DFT results

β-bismuth tetratitanate, (110)-oriented surface
functional: r²SCAN
semilocal electron affinity: 3.72 eV
semilocal ionisation energy: 6.26 eV

tetragonal Ca₄ZnO₅ in I4, tetragonal, (130)-oriented surface
functional: r2SCAN+rVV10
semilocal electron affinity: 0.63 eV
semilocal ionisation energy: 4.53 eV

β-sodium metavanadate in Pnma, orthorhombic, (100)-oriented surface
functional: r²SCAN
remark: the crystal distorts in a learned potential
semilocal electron affinity: 3.63 eV
semilocal ionisation energy: 7.00 eV

orthorhombic Na₂Te₂O₇ in Imma, orthorhombic, (010)-oriented surface
functional: r2SCAN+rVV10
remark: about 1.0 eV more on a face of like energy
semilocal electron affinity: 5.37 eV
semilocal ionisation energy: 7.01 eV

monoclinic Cu₂HgSiSe₂S₂ in C2, monoclinic, (100)-oriented surface
functional: r2SCAN+rVV10
semilocal electron affinity: 4.40 eV
semilocal ionisation energy: 4.86 eV

monoclinic AgW₂SbO₈ in C2/m, monoclinic, (010)-oriented surface
functional: r2SCAN+rVV10
semilocal electron affinity: 3.58 eV
semilocal ionisation energy: 5.87 eV

tetragonal Li₂CdSiSe₄ in I4̄, tetragonal, (100)-oriented surface
functional: r2SCAN+rVV10
remark: about 1.0 eV more on a face of like energy; a learned potential puts a cut that couldn't be used 0.10 J/m² lower
semilocal electron affinity: 3.01 eV
semilocal ionisation energy: 5.95 eV

cubic cesium hexafluorosilicate in Fm3̄m, cubic, (111)-oriented surface
functional: r2SCAN+rVV10
semilocal electron affinity: -0.20 eV
semilocal ionisation energy: 7.95 eV

orthorhombic Cs₂PdBi₂ in Cmcm, orthorhombic, (010)-oriented surface
functional: r2SCAN+rVV10
remark: about 0.3 eV more on a face of like energy
semilocal electron affinity: 1.76 eV
semilocal ionisation energy: 2.55 eV

orthorhombic CsTbZnSe₃ in Cmcm, orthorhombic, (010)-oriented surface
functional: r2SCAN+rVV10
remark: 4f levels left out
semilocal electron affinity: 0.59 eV
semilocal ionisation energy: 3.09 eV

2H-silver gallium oxide in P6₃/mmc, hexagonal, (101̄0)-oriented surface
functional: r2SCAN+rVV10
semilocal electron affinity: 4.74 eV
semilocal ionisation energy: 5.88 eV

orthorhombic CsErCdTe₃ in Cmcm, orthorhombic, (010)-oriented surface
functional: r2SCAN+rVV10
remark: 4f levels left out
semilocal electron affinity: 1.05 eV
semilocal ionisation energy: 2.76 eV

orthorhombic TbSeBr in Pmmn, orthorhombic, (001)-oriented surface
functional: r2SCAN+rVV10
remark: 4f levels left out
semilocal electron affinity: 4.08 eV
semilocal ionisation energy: 6.76 eV

monoclinic Cu₂MgSiSeS₃ in Cm, monoclinic, (001)-oriented surface
functional: r2SCAN+rVV10
semilocal electron affinity: 3.08 eV
semilocal ionisation energy: 4.98 eV

Hg2CdSeS2 in Cmc21, (100) surface
functional: r2SCAN+rVV10
semilocal electron affinity: 4.96 eV
semilocal ionisation energy: 5.21 eV

Ag2ZnGeTe4 in I-4, (102) surface
functional: r2SCAN+rVV10
remark: a learned potential puts a cut that couldn't be used 0.06 J/m² lower
semilocal electron affinity: 4.70 eV
semilocal ionisation energy: 5.13 eV

tetragonal AgCuAl₂S₄ in I4̄2m, tetragonal, (103)-oriented surface
functional: r2SCAN+rVV10
semilocal electron affinity: 3.60 eV
semilocal ionisation energy: 5.43 eV

tetragonal KInTe₂ in I4/mcm, tetragonal, (100)-oriented surface
functional: r2SCAN+rVV10
remark: about 2.2 eV less on a face of like energy
semilocal electron affinity: 4.22 eV
semilocal ionisation energy: 5.51 eV

tetragonal Ba₃SrZr₄O₁₂ in I4/mmm, tetragonal, (100)-oriented surface
functional: r2SCAN+rVV10
remark: from the mean of two faces 1.5 eV apart
semilocal electron affinity: 1.12 eV
semilocal ionisation energy: 4.86 eV

monoclinic zirconium trisulfide in P2₁/m, monoclinic, (001)-oriented surface
functional: r2SCAN+rVV10
semilocal electron affinity: 4.81 eV
semilocal ionisation energy: 6.15 eV

MgSiAsP in I212121, (110) surface
functional: r2SCAN+rVV10
semilocal electron affinity: 4.00 eV
semilocal ionisation energy: 5.48 eV

monoclinic Zn₃Ta₂O₈ in C2/c, monoclinic, (110)-oriented surface
functional: r2SCAN+rVV10
semilocal electron affinity: 3.45 eV
semilocal ionisation energy: 7.72 eV

tetragonal Y₃Sn₆N₁₁ in P4bm, tetragonal, (100)-oriented surface
functional: r2SCAN+rVV10
remark: the crystal distorts in a learned potential
semilocal electron affinity: 3.83 eV
semilocal ionisation energy: 5.12 eV

hexagonal lithium borocarbide in P6₃/mmc, hexagonal, (0001)-oriented surface
functional: r²SCAN
semilocal electron affinity: 0.57 eV
semilocal ionisation energy: 1.65 eV

SnO in Cmce, (001) surface
functional: r2SCAN+rVV10
semilocal electron affinity: 3.56 eV
semilocal ionisation energy: 5.15 eV
experimental value: SnO (P4/nmm): electron affinity 3.8 eV (printed film about 4 nm thick, UPS), ionisation energy 4.65 eV (film, p-type, measured in air, photoelectron spectroscopy in air)

orthorhombic BaZnTe₂O₇ in Ama2, orthorhombic, (010)-oriented surface
functional: r2SCAN+rVV10
semilocal electron affinity: 2.30 eV
semilocal ionisation energy: 4.91 eV

monoclinic Ag₂CdSiTe₃Se in Cm, monoclinic, (221)-oriented surface
functional: r2SCAN+rVV10
remark: a learned potential puts a cut that couldn't be used 0.08 J/m² lower
semilocal electron affinity: 4.43 eV
semilocal ionisation energy: 5.21 eV

δ-gallium selenide in P6₃mc, hexagonal, (0001)-oriented surface
functional: r2SCAN+rVV10
semilocal electron affinity: 3.84 eV
semilocal ionisation energy: 5.11 eV
experimental value: GaSe (phase not stated): electron affinity 3.35 eV, ionisation energy 5.4 eV

orthorhombic calcium thiogallate in Cccm, orthorhombic, (011)-oriented surface
functional: r2SCAN+rVV10
semilocal electron affinity: 3.75 eV
semilocal ionisation energy: 6.77 eV

olivine-type calcium orthogermanate, (100)-oriented surface
functional: r²SCAN
semilocal electron affinity: 0.55 eV
semilocal ionisation energy: 4.88 eV

hexagonal aluminum monoxycarbide in P6₃mc, hexagonal, (101̄0)-oriented surface
functional: r2SCAN+rVV10
semilocal electron affinity: 3.10 eV
semilocal ionisation energy: 5.00 eV

cesium silver bismuth chloride double perovskite, (111)-oriented surface
functional: r2SCAN+rVV10
remark: about 0.7 eV less on a face of like energy
semilocal electron affinity: 3.37 eV
semilocal ionisation energy: 5.49 eV
experimental value: Cs2AgBiCl6 (Fm-3m): ionisation energy 6 eV (film, UPS)